formula; space group; case; theory; remark; net magnetic moment [μB/atom]; experiment
AgCl6Fr2Mo; Fm-3m; -; r2SCANh; -; 0.30; -
Au3In2Ti; P4/mmm; -; AM05; -; 0.12; -
CrCu2Pd; P4/mmm; -; HSE12; -; 1.15; -
Cu3O4Zn; Pmm2; -; HSE06; -; 0.38; -
As2CrHf; P-3m1; -; HSEsol; -; 0.00; -
CoCrFeSi; F-43m; -; BEEF-vdW; -; 0.75; CoCrFeSi (alloy, Fm-3m): saturation moment per atom = 0.705 μB (saturation magnetization)
C6Mn2N6Ru; P-31m; -; WC; not the ground state; 0.67; -
K2VCl3F; Immm; -; r²SCAN; not the ground state; 0.43; -
ErRbTe2; R-3m; keeping the KErTe2 lattice; PBEsol+SOC; -; 0.66; -
1T-S2V; -; -; HSE12; -; 0.33; -
ZrTiRu2N4; Pmmm; -; MVS; -; 0.16; -
CoFeSb; P4/nmm; -; optB86b-vdW; -; 1.28; -
MoNbSe3Te; P3m1; -; TM; doubtful: a missing or small moment may come from starting with too little spin, or none; 0.00; -
Ba2CrO4; I4/mmm; -; PBEsol; -; 0.29; -
As2BaCoNi; I-4m2; -; LDA; -; 0.11; -
fct FePt; -; keeping the RuPt lattice; r2SCAN+SOC; -; 1.75; unstrained FePt (P4/mmm): net moment = 1.7 μB/atom